In the lab, SrMnBi2 (I4/mmm) shows a volume of 30.32 Å³/atom (diffraction). SrMnBi2 (No. 119) was studied in GGA-PBEsol, where its atomic volume equals 28 Å^3/atom.
Fe2AuPdNi4 (No. 123) was studied in SevenNet-0 (machine-learned potential), where its atomic volume equals 13 Å^3/atom.
Zr2Ru3NiSi2Ge (No. 38) was studied in HSE06, where its atomic volume equals 15 Å^3/atom.
As measured, SrCl2 (Fm-3m) has a volume of 28.30 Å³/atom (diffraction). cubic SrCl2 was studied in HSE06+D3, where its atomic volume equals 28 Å^3/atom.
TiTa4Mo (No. 216) was studied in PET-OMat-S (machine-learned potential), where its atomic volume equals 19 Å^3/atom.
Within GGA-PBEsol, Sr3Au2Fe2O5Se2 (I4/mmm) is found to have an atomic volume of 15 Å^3/atom.
Within r²SCAN, CoAgCu3 (R3m) (-2% biaxial strain in the (0001) plane) is found to have an atomic volume of 12 Å^3/atom.
Within rVV10, CTe2 (No. 136) is found to have an atomic volume of 35 Å^3/atom.
Within r²SCAN, ordered Mg0.5Cd0.5Y3Al2 (No. 123) is found to have an atomic volume of 24 Å^3/atom.
Within PET-OMat-S (machine-learned potential), Si5Ge6C (P3m1) (-0.75% uniaxial strain along [0001]) is found to have an atomic volume of 20 Å^3/atom.
Fe7Pd (No. 139) was studied in SevenNet-0 (machine-learned potential), where its atomic volume equals 12 Å^3/atom.
Within SevenNet-0 (machine-learned potential), Cd3ZnS2Te2 (P3m1) is found to have an atomic volume of 29 Å^3/atom.
ReNi4Pd2Zn (No. 115) was studied in GGA-PBEsol, where its atomic volume equals 12 Å^3/atom.
Sc2Ga3 (No. 71) (ε_biax = +0.5% in the (100) plane) was studied in GGA-PBEsol, where its atomic volume equals 18 Å^3/atom.
NaRuO3 (No. 11) was studied in r²SCAN, where its atomic volume equals 12 Å^3/atom.
In the lab, BaPt (P63/mmc) shows a volume of 30.01 Å³/atom (293 K, diffraction). BaPt (No. 194) was studied in r²SCAN, where its atomic volume equals 31 Å^3/atom.